Compound, Space group, Theory, Result, experiment
TiNb₃Se₈, C2/m, SevenNet-l3i5 (machine-learned potential), G_Hill 38.73 GPa; Hill Young's modulus E_H 96.94 GPa, -
AlIn₂PSb₂, Cm, PET-OMAD-S (machine-learned potential), G_Hill 21.50 GPa; Hill Young's modulus E_H 56.61 GPa, -
NbVSr₂O₆, P4/mmm, PET-OMat-S (machine-learned potential), G_Hill 76.69 GPa; Hill Young's modulus E_H 196.8 GPa; C11 257.4 GPa; C12 108.2 GPa; C13 78.72 GPa; C33 313.9 GPa, -
wurtzite CdSe, -, PET-OMat-S (machine-learned potential), G_Hill 15.83 GPa; Hill Young's modulus E_H 42.53 GPa; total energy per atom referenced to the zinc-blende (B3) structure 0.14 meV atom⁻¹, "shear modulus = 15.29 GPa (polycrystal, 295 K, from pulse-echo speeds of sound), Young's modulus = 50 GPa"
AgCuAl2, Pmm2, PET-MAD-S 1.6 (machine-learned potential), G_Hill 41.70 GPa; Hill Young's modulus E_H 109.7 GPa; Voigt-Reuss-Hill Poisson ratio ν_VRH 0.315; isotropic aggregate V_P 4.970 km s⁻¹; v_t (polycrystal) 2.584 km s⁻¹; θ_D from elastic constants 349.2 K, -
Sn3SiO8, R-3, MACE-MPA-0 (machine-learned potential), G_Hill 113.6 GPa; Hill Young's modulus E_H 293.1 GPa; C11 417.9 GPa; C12 174.2 GPa; C13 119.1 GPa; C33 440.3 GPa, -
Ti2TaNi2Al11, P4mm, PET-OMat-S (machine-learned potential), G_Hill 66.65 GPa; Hill Young's modulus E_H 167.2 GPa; C11 198.8 GPa; C12 78.28 GPa; C13 71.34 GPa; C33 183.1 GPa, -
BiYO₂Te, I4mm, MACE-MPA-0 (machine-learned potential), G_Hill 30.88 GPa; Hill Young's modulus E_H 81.75 GPa; C11 146.5 GPa; C12 53.07 GPa; C13 47.44 GPa; C33 113.0 GPa, -
Si₄SSe₇, C2, SevenNet-l3i5 (machine-learned potential), G_Hill 13.37 GPa; Hill Young's modulus E_H 32.25 GPa; Voigt-Reuss-Hill Poisson ratio ν_VRH 0.206; isotropic aggregate V_P 3.177 km s⁻¹; v_t (polycrystal) 1.934 km s⁻¹; θ_D from elastic constants 212.1 K, -
FeCo, Pm-3m, SevenNet-l3i5 (machine-learned potential), G_Hill 35.95 GPa; Hill Young's modulus E_H 91.59 GPa; C11 75.93 GPa; C12 63.25 GPa; C44 91.68 GPa; Voigt-Reuss-Hill Poisson ratio ν_VRH 0.274, -
MgCu₂SiO₄, P-3m1, MACE-MPA-0 (machine-learned potential), G_Hill 51.94 GPa; Hill Young's modulus E_H 138.3 GPa; C11 197.3 GPa; C12 83.01 GPa; C13 99.01 GPa; C33 303.2 GPa, -
InGaSb₂, P3m1, PET-OMat-S (machine-learned potential), G_Hill 20.90 GPa; Hill Young's modulus E_H 53.17 GPa; C11 68.31 GPa; C12 27.70 GPa; C13 19.07 GPa; C33 81.37 GPa, -
Li₈GeO₆, R-3, rigid-ion Morse (force field), G_Hill 41.32 GPa; Hill Young's modulus E_H 113.1 GPa; C11 187.8 GPa; C12 130.0 GPa; C13 96.94 GPa; C33 272.2 GPa, -
MoNbN₂, P3m1, PET-OMat-S (machine-learned potential), G_Hill 191.8 GPa; Hill Young's modulus E_H 479.0 GPa; C11 488.7 GPa; C12 195.7 GPa; C13 205.1 GPa; C33 707.1 GPa, -
Zn₂PbSeTe₂, Cm, SevenNet-0 (machine-learned potential), G_Hill 7.92 GPa; Hill Young's modulus E_H 21.61 GPa; Voigt-Reuss-Hill Poisson ratio ν_VRH 0.364; isotropic aggregate V_P 2.523 km s⁻¹; v_t (polycrystal) 1.166 km s⁻¹; θ_D from elastic constants 123.2 K, -
CoLa₃Br₃, Pm-3m, PET-OMat-S (machine-learned potential), G_Hill 23.69 GPa; Hill Young's modulus E_H 60.47 GPa; C11 94.43 GPa; C12 20.33 GPa; C44 17.42 GPa; Voigt-Reuss-Hill Poisson ratio ν_VRH 0.276, -
AlLaCaO₄, I4mm, SevenNet-0 (machine-learned potential), G_Hill 76.17 GPa; Hill Young's modulus E_H 194.7 GPa; C11 236.8 GPa; C12 83.74 GPa; C13 113.8 GPa; C33 218.8 GPa, -
Be₂CuAs₂, P-3m1, MACE-MPA-0 (machine-learned potential), G_Hill 16.33 GPa; Hill Young's modulus E_H 45.86 GPa; C11 114.8 GPa; C12 68.83 GPa; C13 59.03 GPa; C33 115.9 GPa, -
In₂AuPd₂, P3m1, PET-OMat-S (machine-learned potential), G_Hill 21.66 GPa; Hill Young's modulus E_H 60.29 GPa; C11 121.7 GPa; C12 78.99 GPa; C13 67.52 GPa; C33 171.6 GPa, -
HfMoN2F2, P-4m2, PBEsol, G_Hill 85.34 GPa; Hill Young's modulus E_H 228.3 GPa; C11 357.5 GPa; C12 240.3 GPa; C13 116.6 GPa; C33 451.1 GPa, -
ferroelectric TaLiO₃, -, SevenNet-l3i5 (machine-learned potential), G_Hill 71.49 GPa; Hill Young's modulus E_H 179.0 GPa; C11 210.1 GPa; C12 59.40 GPa; C13 78.03 GPa; C33 236.2 GPa, "shear modulus = 92.02 GPa (trigonal, 298 K, Hill average of single-crystal elastic constants), Young's modulus = 200 GPa (approximate value), C11 = 233 GPa (single crystal, 298 K, constant field), C12 = 47 GPa (single crystal, 298 K, constant field), C13 = 80 GPa (trigonal, single crystal, 293 K, ultrasonic), C33 = 275 GPa (single crystal, 298 K, constant field)"
Li8SnO6, P63cm, rigid-ion Morse (force field), G_Hill 21.16 GPa; Hill Young's modulus E_H 59.39 GPa; C11 125.2 GPa; C12 100.9 GPa; C13 75.87 GPa; C33 165.1 GPa, -
Ga3AlP3Sb, Pmm2, GFN1-xTB (tight binding), G_Hill 28.88 GPa; Hill Young's modulus E_H 75.95 GPa, -
Ni₂CoFe, P-3m1, EAM (force field), G_Hill 64.09 GPa; Hill Young's modulus E_H 170.0 GPa; C11 255.2 GPa; C12 144.9 GPa; C13 86.99 GPa; C33 318.2 GPa, -
TiHfSrBaO₆, Pmmm, SevenNet-0 (machine-learned potential), G_Hill 95.36 GPa; Hill Young's modulus E_H 239.8 GPa, -
InSc₂YN₄, I4/mmm, PBEsol, G_Hill 122.0 GPa; Hill Young's modulus E_H 301.4 GPa; C11 341.3 GPa; C12 100.7 GPa; C13 120.8 GPa, -
AlGaAsSb, P3m1, PET-OMAD-S (machine-learned potential), G_Hill 28.77 GPa; Hill Young's modulus E_H 73.31 GPa; C11 91.48 GPa; C12 36.64 GPa; C13 28.50 GPa; C33 118.1 GPa, -
PdPtGeSi, Cm, PET-OMAD-S (machine-learned potential), G_Hill 56.32 GPa; Hill Young's modulus E_H 151.2 GPa; largest normal-mode wavenumber at the simulation cell's Brillouin-zone center 379.4 1/cm; ΔE vs. Pm order -4.960 meV atom⁻¹, -
Al₃Mn₂Y, P6/mmm, PET-OMat-S (machine-learned potential), G_Hill 53.69 GPa; Hill Young's modulus E_H 136.3 GPa; C11 161.9 GPa; C12 58.67 GPa; C13 67.95 GPa; C33 177.4 GPa, -
Ni₃Co₃Ru₂, P-4m2, PET-OMat-S (machine-learned potential), G_Hill 93.35 GPa; Hill Young's modulus E_H 237.2 GPa; C11 240.0 GPa; C12 129.1 GPa; C13 139.8 GPa; C33 252.9 GPa, -
InBi₂N₃, P-3m1, PET-OMat-S (machine-learned potential), G_Hill 53.32 GPa; Hill Young's modulus E_H 141.6 GPa; C11 199.8 GPa; C12 106.5 GPa; C13 99.49 GPa; C33 222.6 GPa, -
TaScBa₂O₆, P4/mmm, MACE-MPA-0 (machine-learned potential), G_Hill 90.91 GPa; Hill Young's modulus E_H 226.2 GPa; C11 290.3 GPa; C12 90.55 GPa; C13 81.45 GPa; C33 242.6 GPa, -